{"compound": "CeLaZn4", "space_group": "Imm2", "system": "-0.75% biaxial strain in the (001) plane", "method": "GGA-PBEsol", "lattice parameter along the a axis [Å]": 4.515, "b-axis length [Å]": 7.272, "unit cell dimension c [Å]": 7.457, "density [g/cc]": 7.332, "avg. NN distance r_NN [Å]": 2.747, "shortest bond length from La to its first coordination sphere [Å]": 3.078}
{"compound": "HfTiNbN3", "space_group": "P-3m1, no. 164", "system": "-3% uniaxial strain along [0001]", "method": "r²SCAN", "lattice parameter along the a axis [Å]": 3.143, "unit cell dimension c [Å]": 14.74, "density [g/cc]": 9.515, "avg. NN distance r_NN [Å]": 2.173, "shortest bond length from N to its first coordination sphere [Å]": 2.111, "maximum distance from N to its first-shell neighbors [Å]": 2.227}
{"compound": "In3Ga2AlSb6", "space_group": "Cm, no. 8", "system": "+0.75% biaxial strain in the (001) plane", "method": "GGA-PBEsol", "lattice parameter along the a axis [Å]": 23.42, "b-axis length [Å]": 4.511, "unit cell dimension c [Å]": 7.721, "density [g/cc]": 5.366, "avg. NN distance r_NN [Å]": 2.715, "shortest bond length from Al to its first coordination sphere [Å]": 2.667}
{"compound": "ordered Mg0.5Zn0.5Se", "space_group": "P3m1, no. 156", "system": "+1% uniaxial strain along [1-100]", "method": "GGA-PBE", "lattice parameter along the a axis [Å]": 4.174, "unit cell dimension c [Å]": 6.772, "density [g/cc]": 4.053, "avg. NN distance r_NN [Å]": 2.514, "shortest bond length from Se to its first coordination sphere [Å]": 2.487, "maximum distance from Se to its first-shell neighbors [Å]": 2.609}
{"compound": "CdPbSSe", "space_group": "R3m", "method": "GGA-PBEsol", "lattice parameter along the a axis [Å]": 4.067, "unit cell dimension c [Å]": 19.89, "density [g/cc]": 7.528, "avg. NN distance r_NN [Å]": 2.809, "shortest bond length from Se to its first coordination sphere [Å]": 2.832, "maximum distance from Se to its first-shell neighbors [Å]": 3.002}
{"compound": "ordered W0.5Mo0.5Si2", "space_group": "C2/m, no. 12", "system": "-1.5% biaxial strain in the (001) plane", "method": "GGA-PBEsol", "lattice parameter along the a axis [Å]": 8.324, "b-axis length [Å]": 3.150, "unit cell dimension c [Å]": 6.425, "density [g/cc]": 8.327, "avg. NN distance r_NN [Å]": 2.566, "shortest bond length from Mo to its first coordination sphere [Å]": 2.575}
{"compound": "Hf4CNS2", "space_group": "P-3m1, no. 164", "method": "GGA-PBE", "lattice parameter along the a axis [Å]": 3.366, "unit cell dimension c [Å]": 11.96, "density [g/cc]": 11.38, "avg. NN distance r_NN [Å]": 2.366}
{"compound": "BaTiNi2Sb2", "space_group": "R3m, no. 160", "system": "-2% uniaxial strain along [0001]", "method": "GGA-PBEsol", "lattice parameter along the a axis [Å]": 4.282, "unit cell dimension c [Å]": 24.64, "density [g/cc]": 6.951, "avg. NN distance r_NN [Å]": 2.536, "shortest bond length from Ni to its first coordination sphere [Å]": 2.237, "maximum distance from Ni to its first-shell neighbors [Å]": 2.609}
{"compound": "Cs2Ni2Cl3I3", "space_group": "Cm", "method": "GGA-PBE", "lattice parameter along the a axis [Å]": 13.66, "b-axis length [Å]": 8.023, "unit cell dimension c [Å]": 6.413, "density [g/cc]": 4.126, "avg. NN distance r_NN [Å]": 2.775, "β (conventional cell) [deg]": 94.59}
{"compound": "HfTiB2", "space_group": "Pmc21", "system": "-4.5% biaxial strain in the (001) plane", "method": "GGA-PBEsol", "lattice parameter along the a axis [Å]": 2.981, "b-axis length [Å]": 4.524, "unit cell dimension c [Å]": 6.444, "density [g/cc]": 9.476, "avg. NN distance r_NN [Å]": 2.071, "shortest bond length from Hf to its first coordination sphere [Å]": 2.398}
{"compound": "Li2TaNbO6", "space_group": "C2, no. 5", "system": "+2% uniaxial strain along [001]", "method": "GGA-PBEsol", "lattice parameter along the a axis [Å]": 5.047, "b-axis length [Å]": 9.588, "unit cell dimension c [Å]": 5.144, "density [g/cc]": 5.242, "avg. NN distance r_NN [Å]": 1.977, "shortest bond length from O to its first coordination sphere [Å]": 1.952}
{"compound": "KAlMo2O8", "space_group": "P-3m1, no. 164", "system": "+1.2% biaxial strain in the (0001) plane", "method": "GGA-PBE", "lattice parameter along the a axis [Å]": 5.676, "unit cell dimension c [Å]": 7.256, "density [g/cc]": 3.166, "avg. NN distance r_NN [Å]": 1.882, "shortest bond length from K to its first coordination sphere [Å]": 2.961, "maximum distance from K to its first-shell neighbors [Å]": 3.828, "experiment": "unstrained KAlMo2O8 (P-3m1): a = 5.545, c = 7.07 Å, density 3.42 g/cm³ (directly measured density)"}
{"compound": "ordered MoS0.25Se1.75", "space_group": "Pm, no. 6", "system": "-1% uniaxial strain along [100]", "method": "r²SCAN+D3(BJ)", "lattice parameter along the a axis [Å]": 5.630, "b-axis length [Å]": 3.292, "unit cell dimension c [Å]": 12.97, "density [g/cc]": 6.691, "avg. NN distance r_NN [Å]": 2.487, "shortest bond length from Mo to its first coordination sphere [Å]": 2.396}
{"compound": "TiVGeSi3", "space_group": "C2, no. 5", "system": "-0.8% uniaxial strain along [001]", "method": "GGA-PBE", "lattice parameter along the a axis [Å]": 4.755, "b-axis length [Å]": 8.247, "unit cell dimension c [Å]": 4.841, "density [g/cc]": 5.103, "avg. NN distance r_NN [Å]": 2.516, "shortest bond length from Ti to its first coordination sphere [Å]": 2.529}
{"compound": "Gd2Cr3Mn9As7", "space_group": "P-6, no. 174", "method": "PBE+U", "lattice parameter along the a axis [Å]": 9.923, "unit cell dimension c [Å]": 3.677}
{"compound": "WMoN2", "space_group": "Pmm2", "method": "r²SCAN", "lattice parameter along the a axis [Å]": 2.860, "b-axis length [Å]": 2.873, "unit cell dimension c [Å]": 4.964, "density [g/cc]": 12.53, "avg. NN distance r_NN [Å]": 2.171, "shortest bond length from N to its first coordination sphere [Å]": 2.152}
{"compound": "Ta2NbVO10", "space_group": "Pm", "method": "LDA", "lattice parameter along the a axis [Å]": 6.073, "b-axis length [Å]": 3.721, "unit cell dimension c [Å]": 7.108, "density [g/cc]": 6.893, "avg. NN distance r_NN [Å]": 1.869, "β (conventional cell) [deg]": 93.06}
{"compound": "fcc Ni", "method": "GGA-PBE", "lattice parameter along the a axis [Å]": 3.519, "density [g/cc]": 8.948, "avg. NN distance r_NN [Å]": 2.488, "experiment": "a = 3.524 Å (fcc), density 8.8 g/cm³ (fcc, 293 K)"}
{"compound": "Sc4AlN5", "space_group": "Immm", "system": "+1.6% biaxial strain in the (010) plane", "method": "GGA-PBEsol", "lattice parameter along the a axis [Å]": 3.149, "b-axis length [Å]": 4.392, "unit cell dimension c [Å]": 15.73, "density [g/cc]": 4.227, "avg. NN distance r_NN [Å]": 2.183, "shortest bond length from N to its first coordination sphere [Å]": 2.151}
{"compound": "La8Mn4O17", "space_group": "C2", "method": "PBE+U", "lattice parameter along the a axis [Å]": 11.39, "b-axis length [Å]": 11.38, "unit cell dimension c [Å]": 6.988, "β (conventional cell) [deg]": 113.9}
{"compound": "Li5PS4Cl2", "space_group": "Amm2, no. 38", "method": "r²SCAN", "lattice parameter along the a axis [Å]": 7.168, "b-axis length [Å]": 10.36, "unit cell dimension c [Å]": 5.944, "density [g/cc]": 1.992, "avg. NN distance r_NN [Å]": 2.220, "shortest bond length from Li to its first coordination sphere [Å]": 2.305}
{"compound": "ordered MoSe0.5S1.5", "system": "ultrathin sheet", "method": "LDA", "lattice parameter along the a axis [Å]": 3.149, "b-axis length [Å]": 5.449, "avg. NN distance r_NN [Å]": 2.396, "height difference Δz between the highest and lowest atoms [Å]": 3.258}
{"compound": "paraelectric SnPS3", "system": "+1.5% biaxial strain in the (001) plane", "method": "GGA-PBE", "lattice parameter along the a axis [Å]": 6.725, "b-axis length [Å]": 7.820, "unit cell dimension c [Å]": 11.37, "density [g/cc]": 3.317, "avg. NN distance r_NN [Å]": 2.186, "shortest bond length from S to its first coordination sphere [Å]": 2.031, "experiment": "unstrained SnPS3 (monoclinic, second modification): density 3.57 g/cm³ (X-ray density)"}
{"compound": "Ti2CoCu", "space_group": "P4/mmm", "method": "GGA-PBEsol", "lattice parameter along the a axis [Å]": 2.925, "unit cell dimension c [Å]": 6.231, "density [g/cc]": 6.796, "avg. NN distance r_NN [Å]": 2.569}